Hf2Zr2O [C2/m] / DFT-r2SCAN / average volume per atom 18.7 A^3/atom
FeB (iron monoboride) [Cmcm] / DFT-r2SCAN / average volume per atom 8.1 A^3/atom; vs experiment: FeB (Pnma): volume 8.23 Å³/atom (300 K, diffraction)